Simulation summary

formula & symmetry & functional & calculated E$_{g}$ [eV] & experimental value \\
\hline
La$_{2}$SnS$_{4}$ & Cc & HSE06 with spin-orbit coupling & 2.36 & - \\
ordered LiMg$_{0.5}$Cd$_{0.5}$Sb & I$\bar{4}$2d & HSE06 & 1.60 & - \\
K3TaS4 & I-43m & r2SCAN & 2.88 & - \\
NaAsS2 & Pm & HSE06 & 0.82 & NaAsS2 (P21/c): band gap 2.23 eV \\
SnSe$_{2}$ & Pmc2$_{1}$ & HSE06+D3 & 1.44 & SnSe2 (P-3m1): band gap 1.0 eV (n-type) \\
Sr2Mg3CdAs4 & P3m1 & HSE06 & 1.70 & - \\
ordered Cs$_{0.5}$K$_{0.5}$LaO$_{2}$ & C2/m & PBEsol & 3.02 & - \\
Tl3Bi2I9 & P-3m1 & HSE06 & 2.38 & - \\
NiSi5P4 & I-4 & HSE06 & 0.75 & - \\
NaTlCl$_{3}$ & R3 & DD-RSH-CAM with spin-orbit coupling & 4.02 & - \\
K$_{2}$Pb$_{2}$O$_{3}$ & I2$_{1}$3 & r2SCAN & 1.99 & - \\
CsBi$_{3}$S$_{5}$ & Pnma & HSE06 & 1.98 & - \\
LiCa$_{2}$C$_{3}$H & P4/mbm & DD-r2SCANH & 2.38 & - \\
NaTaO$_{3}$ & R3c & GW (G₀W₀@r2SCAN) & 4.86 & NaTaO3 (phase not stated): band gap 4.0 eV (powder, NiO-loaded photocatalyst) \\
LiLaGeSe$_{4}$ & Ama2 & HSE06 & 2.10 & - \\
ordered Li$_{2}$BeGe$_{0.5}$Si$_{0.5}$ & P$\bar{6}$m2 & r2SCAN & 0.00 & - \\
RbHSO$_{3}$ & R3m & HSE06 & 7.66 & - \\
LuGaAl$_{2}$ & P4/mmm & r2SCAN & 0.00 & - \\
LiAgTe & Pnma & HSE06 & 1.33 & - \\
YHO & P4$_{2}$/mmc & r2SCAN & 3.27 & YHO (fcc): optical gap 3.6 eV (film, direct allowed transitions, approximate value) \\
garnet-type Ca$_{3}$Zn$_{3}$Te$_{2}$O$_{12}$ & - & HSE06 & 4.23 & - \\
MgHg2ZnS4 & Pmn21 & r2SCAN & 1.32 & - \\
Zr$_{2}$Ni$_{2}$InSb & P$\bar{4}$m2 & HSE06 & 0.09 & - \\
Li3BaCd2P3 & R3m & HSE06 & 1.45 & - \\